Calculated properties

Q: What does r²SCAN+U give for triclinic BaMnP₂O₇ (space group P1̄)?
A: The per-atom electron population of the occupied Ba(5p) states is 6.0, the normalized first moment of the occupied Ba 5p projected density of states about the VBM is -11.13 eV, the per-atom electron population of the occupied Mn(3d) states is 5.2, the normalized first moment of the occupied Mn 3d projected density of states about the VBM is -2.19 eV, the per-atom electron population of the occupied P(3p) states is 1.1 and the normalized first moment of the occupied P 3p projected density of states about the VBM is -6.20 eV.

Q: What does r2SCAN meta-GGA give for orthorhombic Ce₂HfGeN₅ (space group Cmc2₁)?
A: The magnetization is 0.080 T and the spin polarization at EF is 87 %.

Task: estimate the HSE06 hybrid DFT result for TlNiAu2O6 (space group C2/c).
Answer: calculated E_gap 1.60 eV

Q: What does r²SCAN+rVV10 give for monoclinic thallium rhodium uranium selenide Tl₂Rh₂USe₆ (space group C2/m)?
A: The per-atom electron population of the occupied Tl(6s) states is 1.8, the normalized first moment of the occupied Tl 6s projected density of states about EF is -5.81 eV, the per-atom electron population of the occupied Tl(6p) states is 1.0, the per-atom electron population of the occupied Rh(4d) states is 8.0, the normalized first moment of the occupied Rh 4d projected density of states about EF is -3.20 eV and the per-atom electron population of the occupied U(6d) states is 2.5.

Task: estimate the r2SCAN meta-GGA result for hexagonal Th-Fe compound ThFe₅ (space group P6/mmm).
Answer: formation enthalpy 0.02 eV atom⁻¹

Task: estimate the r2SCAN meta-GGA result for tetragonal Cu-Au-Al compound Cu₂Au₆Al (space group P4₂/mnm).
Answer: L* value 84, redness (a*) 8, CIELAB b* (+ yellow, − blue) 13 and C* 15

Task: estimate the r²SCAN+U result for trigonal CeCrSbO₆ (space group P3̄1c).
Answer: average Ce Bader charge 2.53 e, average Cr Bader charge 1.90 e, average Sb Bader charge 3.06 e and average O Bader charge -1.25 e

Q: What does r²SCAN+rVV10 give for hexagonal YScH₂Br₄ (space group P6̄m2)?
A: The formation enthalpy is -1.63 eV atom⁻¹.

Q: What does r2SCAN meta-GGA give for tetragonal Co-Ni-Cu compound CoNiCu (space group P4/nmm)?
A: The nearest-neighbour Co–Ni distance is 2.44 Å and the smallest copper–copper separation d_min is 2.50 Å.

Q: What does r²SCAN+SOC give for Li3YBr6 (space group C2)?
A: The r2SCAN band gap with spin-orbit coupling is 4.45 eV.

Q: What does r2SCAN meta-GGA give for tetragonal barium palladium indium antimonide BaPd₂InSb (space group P4/nmm)?
A: The Ba 5d projected DOS at the Fermi level (states/eV per Ba atom) is 0.78, the Pd 4d projected DOS at the Fermi level (states/eV per Pd atom) is 0.39, the In 5s projected DOS at the Fermi level (states/eV per In atom) is 0.051, the In 5p projected DOS at the Fermi level (states/eV per In atom) is 0.97, the Sb 5s projected DOS at the Fermi level (states/eV per Sb atom) is 0.045 and the Sb 5p projected DOS at the Fermi level (states/eV per Sb atom) is 0.80.

Q: What does r2SCAN meta-GGA give for tetragonal Ta-Mo-Ga compound TaMoGa (space group I4mm)?
A: The average atomic basin volume of tantalum from Bader analysis is 15.7 Å3, the average atomic basin volume of molybdenum from Bader analysis is 17.6 Å3 and the average atomic basin volume of gallium from Bader analysis is 15.2 Å3.

Q: What does r2SCAN meta-GGA give for U2Ni21B6 (space group Fm-3m)?
A: The plasma frequency ωp is 2.40 eV, the square root of the mean-square Fermi velocity is 1.66 ×10⁵ m/s, the product of electrical resistivity ρ and carrier mean free path λ is 17.0 ×10⁻¹⁶ Ω m² and the degree of spin polarization of the current is -8 %.

Task: estimate the r²SCAN+rVV10 result for Ba2ScInTe5 (space group Cmc21).
Answer: energy spacing of the two uppermost valence bands 0.01 eV

Q: What does r2SCAN meta-GGA give for orthorhombic Mg-Hf-Cu compound Mg₁₄HfCu (space group Amm2)?
A: The Fermi-level density of states g(EF) in the presence of SOC is 0.39 per eV per atom and the E_coh (SOC) is 2.05 eV atom⁻¹.

Q: What does r2SCAN meta-GGA give for orthorhombic rhodium bismuth telluride Rh₃BiTe (space group Pmc2₁)?
A: The maximum ρλ over the transport axes is 49.3 ×10⁻¹⁶ Ω m².

Task: estimate the r2SCAN meta-GGA result for monoclinic VO(PO₄) (space group P2₁/c).
Answer: hull distance 0.0 meV/atom, cohesive energy (E_coh) 5.61 eV atom⁻¹ and density 3.29 g/cm^3

Q: What does GW (G₀W₀@HSE06) give for orthorhombic cobalt germanide CoGe (space group Pnma)?
A: The calculated Eg^dir is 1.15 eV, the calculated band gap with SOC is 1.02 eV, the QP renormalization factor Z_VBM is 0.73 and the quasiparticle renormalization factor Z at the CBM is 0.74.
In experiments on CoGe (P213), the band gap is 0 eV (metallic, no gap).

Q: What does r²SCAN+SOC give for Ba2PbAs2O6 (space group R-3m)?
A: The r2SCAN band gap with spin-orbit coupling is 2.75 eV.

Q: What does r²SCAN+rVV10 give for monoclinic Cu₂HgI₂Cl₂ (space group P2)?
A: The nearest-neighbour Cu–Cl distance is 2.29 Å, the nearest-neighbour Cu–I distance is 2.60 Å and the nearest-neighbour Hg–I distance is 2.72 Å.

Q: What does r2SCAN meta-GGA give for orthorhombic V-Rh-Pt compound VRh₂Pt₃ (space group Fddd)?
A: The V 3d projected DOS at the Fermi level (states/eV per V atom) is 1.25, the Rh 4d projected DOS at the Fermi level (states/eV per Rh atom) is 1.13 and the Pt 5d projected DOS at the Fermi level (states/eV per Pt atom) is 0.78.

Task: estimate the r2SCAN meta-GGA result for tetragonal Sc-Pd-In compound Sc₅PdIn₄ (space group P4/mmm).
Answer: B0 77 GPa

Q: What does r2SCAN meta-GGA give for trigonal vanadium ruthenium germanide VRuGe (space group P3̄m1)?
A: The average V Bader charge is 0.96 e, the average Ru Bader charge is -0.82 e and the average Ge Bader charge is -0.14 e.

Task: estimate the r2SCAN meta-GGA result for hexagonal Ca-La-Pd-Al compound CaLaPd₄Al₂ (space group P6̄m2).
Answer: nearest-neighbour Pd–Al distance 2.59 Å, nearest-neighbour Ca–Pd distance 3.04 Å and nearest-neighbour La–Pd distance 3.12 Å